Cd₃K₂Te₄ (space group #215), under 1 GPa pressure
functional: PBEsol
lattice constant a: 6.949 Å
density: 4.582 g/cm³
mean distance to the nearest neighbour: 2.977 Å
measured: Cd3K2Te4 (orthorhombic) at ambient pressure: density = 4.93 g/cm³ (193 K, calculated from X-ray cell)

TaWSeTe₃ (space group #156)
functional: rev-vdW-DF2
lattice constant a: 3.540 Å
lattice constant c: 13.77 Å
density: 9.183 g/cm³
mean distance to the nearest neighbour: 2.711 Å

L12 Co₃Ta
functional: PBEsol
lattice constant a: 3.586 Å
density: 12.89 g/cm³
mean distance to the nearest neighbour: 2.535 Å
measured: a = 3.647 Å (295 K), density = 12.25 g/cm³ (α, Cu3Au type, X-ray density, metastable phase, X-ray diffraction)

TiZrC₂ (space group #59)
functional: r²SCAN
lattice constant a: 3.203 Å
lattice constant b: 4.558 Å
lattice constant c: 6.400 Å
density: 5.798 g/cm³
mean distance to the nearest neighbour: 2.223 Å

CoNiSi2 (space group Pmm2)
functional: PBE
lattice constant a: 2.907 Å
lattice constant b: 3.320 Å
lattice constant c: 4.747 Å
density: 6.299 g/cm³
mean distance to the nearest neighbour: 2.356 Å
shortest distance from Ni to its first shell of neighbours: 2.365 Å

CrCu₄F₇ (space group #160)
functional: PBE+U
lattice constant a: 6.514 Å
lattice constant c: 14.56 Å

strontium molybdenum trioxide (space group #221), under 20 GPa pressure
functional: r²SCAN
lattice constant a: 3.863 Å
density: 6.668 g/cm³
mean distance to the nearest neighbour: 2.092 Å
mean distance from the Sr site to its 12 nearest neighbours: 2.732 Å
measured: SrMoO3 (cubic perovskite, Pm-3m) at ambient pressure: density = 6.127 g/cm³ (theoretical density); SrMoO3 (perovskite, Pm-3m) at ambient pressure: a = 3.975 Å

BiLi₂AsF₁₂ (space group #2), ε_[001] = -1%, uniaxial
functional: PBE
lattice constant a: 5.274 Å
lattice constant b: 5.504 Å
lattice constant c: 9.066 Å
density: 3.966 g/cm³
mean distance to the nearest neighbour: 1.915 Å
shortest distance from Li to its first shell of neighbours: 2.011 Å

Mn4Co4PbSi3 (space group Pm)
functional: PBE
lattice constant a: 5.865 Å
lattice constant b: 3.756 Å
lattice constant c: 7.181 Å
β of the conventional cell: 93.20 °

WTa₂ (space group #69), ε_[100] = -0.75%, uniaxial
functional: PBEsol
lattice constant a: 3.197 Å
lattice constant b: 4.626 Å
lattice constant c: 13.67 Å
density: 17.93 g/cm³
mean distance to the nearest neighbour: 2.748 Å
shortest distance from W to its first shell of neighbours: 2.748 Å

InAlTi₆C₂ (space group #51), biaxial ε∥ = +1.5%, (100) plane
functional: PBEsol
lattice constant a: 5.842 Å
lattice constant b: 4.233 Å
lattice constant c: 11.98 Å
density: 5.079 g/cm³
mean distance to the nearest neighbour: 2.260 Å
shortest distance from Al to its first shell of neighbours: 2.922 Å

Sn₅MgO₆ (space group #8), under 20 GPa pressure
functional: r²SCAN+D3(BJ)
lattice constant a: 9.568 Å
lattice constant b: 5.125 Å
lattice constant c: 6.554 Å
density: 7.431 g/cm³
mean distance to the nearest neighbour: 2.054 Å
shortest distance from O to its first shell of neighbours: 1.958 Å